crystal & space group & theory & result & observed \\
\hline
barium gold oxide BaAu$_{2}$O$_{2}$ & I4$_{1}$/amd & r2SCAN shifted to the HSE06 gap+SOC & n$_{⊥c}$ (λ = 589 nm) 2.67; c-axis refractive index at 589 nm 2.64 & - \\
KLuBeS3 & Cmcm & r2SCAN shifted to the HSE06 gap & refractive index n along [100] at λ = 589 nm 2.24; refractive index along the b axis at 589 nm 2.11; c-axis refractive index at 589 nm 2.23 & - \\
Au$_{2}$(Se$_{2}$O$_{5}$)(SeO$_{3}$)$_{2}$ & C2/c & r2SCAN shifted to the HSE06 gap & 589 nm index of refraction with vibration direction nearly normal to (001) 2.07; refractive index along the b axis at 589 nm 2.11; refractive index at 589 nm for light polarized at 4° to a 2.29 & - \\
InBO$_{3}$ & Pnma & r2SCAN shifted to the HSE06 gap & refractive index n along [100] at λ = 589 nm 1.77; refractive index along the b axis at 589 nm 1.82; c-axis refractive index at 589 nm 1.80 & InBO3 (R-3c): refractive index 1.8488 (in the basal plane, minimum-deviation prism), refractive index 1.7521 (along c, minimum-deviation prism) \\
alpha-Ga2O3 & R-3c & r2SCAN shifted to the HSE06 gap & n$_{⊥c}$ (λ = 589 nm) 1.95; c-axis refractive index at 589 nm 1.93 & Ga2O3 (R-3c): refractive index 1.965 (film, in the basal plane, ellipsometry), refractive index 1.938 (film, along c, ellipsometry) \\
Ag2Bi2NpS6 & C2/m & r2SCAN+rVV10 shifted to the HSE06 gap & n(589 nm) at 38° from c 3.29; refractive index along the b axis at 589 nm 3.61; refractive index at 589 nm for light polarized at 18° to a 4.05 & - \\
silver bismuth telluride AgBiTe$_{2}$ & Pnma & r2SCAN shifted to the HSE06 gap+SOC & refractive index n along [100] at λ = 589 nm 4.45; refractive index along the b axis at 589 nm 3.95; c-axis refractive index at 589 nm 4.96 & - \\
rubidium silver aluminum antimonide Rb$_{2}$AgAlSb$_{2}$ & Ibam & r2SCAN+rVV10 shifted to the HSE06 gap & refractive index n along [100] at λ = 589 nm 3.94; refractive index along the b axis at 589 nm 3.35; c-axis refractive index at 589 nm 3.68 & - \\
BiAlTeO$_{6}$ & P312 & r2SCAN shifted to the HSE06 gap & n$_{⊥c}$ (λ = 589 nm) 2.11; c-axis refractive index at 589 nm 2.12 & - \\
C13H16N6O & P-1 & r2SCAN+rVV10 shifted to the HSE06 gap & refractive index at 589 nm for light polarized at 47° to a 1.61; refractive index n at 48° from [010] (λ = 589 nm) 1.87; n(589 nm) at 41° from c 1.95 & - \\
Mg2GeI6 & P-31m & r2SCAN+rVV10 shifted to the HSE06 gap & n$_{⊥c}$ (λ = 589 nm) 2.47; c-axis refractive index at 589 nm 2.38 & - \\
Tl$_{2}$U$_{3}$O$_{8}$(IO$_{3}$)$_{4}$ & P$\bar{1}$ & r2SCAN shifted to the HSE06 gap+SOC & refractive index at 589 nm normal to the ab plane 1.95; refractive index at 589 nm for light polarized at 28° to a 2.08; refractive index n at 30° from [010] (λ = 589 nm) 2.10 & - \\
chalcopyrite AgAlS$_{2}$ & - & r2SCAN shifted to the HSE06 gap & n$_{⊥c}$ (λ = 589 nm) 2.38; c-axis refractive index at 589 nm 2.32 & refractive index 2.3 (chalcopyrite) \\
francium thallium bromide FrTl$_{3}$Br$_{8}$ & P$\bar{3}$m1 & r2SCAN+rVV10 shifted to the HSE06 gap & n$_{⊥c}$ (λ = 589 nm) 2.00; c-axis refractive index at 589 nm 2.10 & - \\
potassium protactinium uranium sulfide K$_{2}$PaUS$_{6}$ & P4/mmm & r2SCAN+rVV10 shifted to the HSE06 gap & n$_{⊥c}$ (λ = 589 nm) 3.25; c-axis refractive index at 589 nm 3.17 & - \\
Rb$_{4}$Y$_{3}$SbS$_{8}$ & R$\bar{3}$m & r2SCAN+rVV10 shifted to the HSE06 gap & n$_{⊥c}$ (λ = 589 nm) 2.59; c-axis refractive index at 589 nm 2.35 & - \\
TlEu(CO$_{3}$)$_{2}$ & C2/c & r2SCAN shifted to the HSE06 gap & c-axis refractive index at 589 nm 1.88; n(589 nm) for E ⊥ bc 2.27; refractive index along the b axis at 589 nm 2.46 & - \\
LaMn$_{4}$O(BO$_{3}$)$_{3}$ & Cm & r2SCAN+U shifted to the HSE06 gap & n(589 nm) at 8° from c 1.84; refractive index along the b axis at 589 nm 1.85; n(589 nm) nearly ⊥ bc 1.88 & - \\
C6H3Li2N3O7 & P21 & r2SCAN+rVV10 shifted to the HSE06 gap & refractive index at 589 nm for light polarized at 42° to a 1.57; refractive index along the b axis at 589 nm 1.77; n(589 nm) at 36° from c 1.85 & - \\
Fe(CO$_{3}$)(SO$_{4}$) & P$\bar{1}$ & r2SCAN+U+rVV10 shifted to the HSE06 gap & refractive index n at 6° from [010] (λ = 589 nm) 1.73; n(589 nm) nearly ⊥ bc 1.87; n(589 nm) at 6° from c 2.83 & - \\
rubidium barium protactinium sulfide Rb$_{2}$BaPaS$_{4}$ & P2/m & r2SCAN+rVV10 shifted to the HSE06 gap & 589 nm index of refraction with vibration direction nearly normal to (001) 2.06; refractive index along the b axis at 589 nm 2.16; refractive index at 589 nm for light polarized at 8° to a 2.30 & - \\
C4H8O8V & Aea2 & r2SCAN+U+rVV10 shifted to the HSE06 gap & refractive index n along [100] at λ = 589 nm 1.53; refractive index along the b axis at 589 nm 1.60; c-axis refractive index at 589 nm 1.76 & - \\
CaLaCuGaO$_{5}$ & Cm & r2SCAN shifted to the HSE06 gap & refractive index along the b axis at 589 nm 1.91; c-axis refractive index at 589 nm 2.16; n(589 nm) for E ⊥ bc 2.19 & - \\
barium strontium tantalum oxide Ba$_{3}$SrTa$_{2}$O$_{9}$ & P$\bar{3}$m1 & r2SCAN shifted to the HSE06 gap & n$_{⊥c}$ (λ = 589 nm) 2.04; c-axis refractive index at 589 nm 2.01 & - \\